InGaSe2 (space group P-3m1), sheet, 1 layer by PBE+D3(BJ) (remark: doubtful) -> ionization energy 6.0 eV
t-hafnium dioxide, yttrium substitutional on hafnium, doped at 1 in 8, biaxially strained by +0.75% in the (001) plane by PBEsol -> net spin moment of the cell 0.931 μB, largest spin moment on one atom 0.047 μB
Fe3Ni2, (110) film, about 8 Å thick ({321} on the underlying cubic axes), with Mn for the outermost Fe by PBEsol -> mean distance to the nearest neighbour 2.359 Å, height between the outermost atoms 6.783 Å, distance from a replaced site to the nearest atom of the rest of the film 2.352 Å
tetragonal lithium manganese arsenate (space group I4̄) by PBE -> elastic constant C44 26.52 GPa, largest spin moment on one atom 4.423 μB, Poisson's ratio (Hill average) 0.345, longitudinal speed of sound in a polycrystal 4.666 km/s, transverse speed of sound in a polycrystal 2.272 km/s, elastic Debye temperature 314.6 K
rhombohedral Zr₂Ti₂CN₃ (space group R3m), neutral nitrogen vacancy (next to 3 Ti and 3 Zr), periodic cell with 32 atoms by r2SCAN -> mean outward shift of the defect site's first shell of neighbours 0.060 Å, largest shift of a host atom 0.098 Å
BiSbSe₂Te, two-dimensional (2D) nanosheet by r2SCAN -> ionization energy 5.7 eV
Ni4SnSi3 (space group Pmm2) by PBEsol -> density of states within about 0.4 eV of the Fermi level 0.323 states/eV per atom
trigonal HfZrTiN₃ (space group P3m1) by LAK -> density of states within about 0.4 eV of the Fermi level 0.327 states/eV per atom
trigonal Cd₃S₂Se (space group P3m1), manganese substitutional on cadmium (site 5 of 6), 1 of 18 replaced by LDA -> calculated gap between filled and empty levels 0.052 eV
GeSi4C (space group P3m1), neutral Si-on-C antisite, 24-atom cell, from the pure elements by PET-OMat-S (machine-learned potential) -> formation energy -1.5 eV
monoclinic B₃N₂As (space group C2/m), (100) slab, 16.2 Å thick by LDA -> work function 5.0 eV
rocksalt scandium mononitride, (001) slab, 6.8 Å thick by PBEsol -> ionization energy 3.6 eV
HfZrFe4 (space group P-6m2) by r2SCAN -> calculated band gap 0.0 eV
zincblende zinc telluride, neutral hydrogen interstitial, periodic cell with 32 atoms by RPBE -> calculated widest gap near the Fermi level 1.835 eV, calculated gap between filled and empty levels 0.000 eV; vs expt.: undoped ZnTe (F-43m): band gap 2.26 eV
SnWO4 (space group I41md) by r2SCAN -> lattice constant a 6.657 Å, lattice constant c 6.503 Å, density 8.449 g/cm³, mean distance to the nearest neighbour 2.005 Å, shortest distance between two atoms 1.977 Å
anatase titania, (110) slab, 4.0 Å thick by SevenNet-l3i5+D3(BJ) (machine-learned potential) -> surface energy 1.7 J/m2; vs expt.: TiO2 (anatase, I41/amd): mean surface energy 0.74 J/m² (anhydrous surface)
monoclinic In₂Ga₃AlSb₆ (space group Cm) by PBE (remark: doubtful: it includes the strain energy of another functional's geometry) -> formation energy -0.1 eV/atom
orthorhombic TiCu₂ (space group Cmcm) by PET-OMAD-S (machine-learned potential) -> volume 13 Å³/atom
trigonal Rb₂PdC₂ (space group P3̄m1), (112̄0) slab, 5.3 Å thick by r2SCAN -> electron affinity 0.4 eV
rhombohedral Zr₂PtNiSn₂ (space group R3m), neutral antisite nickel on the tin sublattice (10-fold site), periodic cell with 24 atoms by PBEsol -> mean outward shift of the defect site's first shell of neighbours -0.036 Å, largest shift of a host atom 0.094 Å
RbYCdAs2 (space group Cmc21), (010) surface, 15.0 Å film by PBEsol -> mean distance to the nearest neighbour 2.816 Å, distance between the film's outermost nuclei 13.70 Å, shortest distance between two atoms 2.616 Å
zincblende silicon carbide, (110) slab, 9.3 Å thick hydrogen-passivated film by PBE0@PBE -> ionization energy 6.1 eV
MgCuAl2, (001) film, about 11 Å thick, with In for the outermost Al by PBEsol -> calculated band gap 0.0 eV
lead selenite, two-dimensional (2D) nanosheet by PBE -> ionization energy 6.0 eV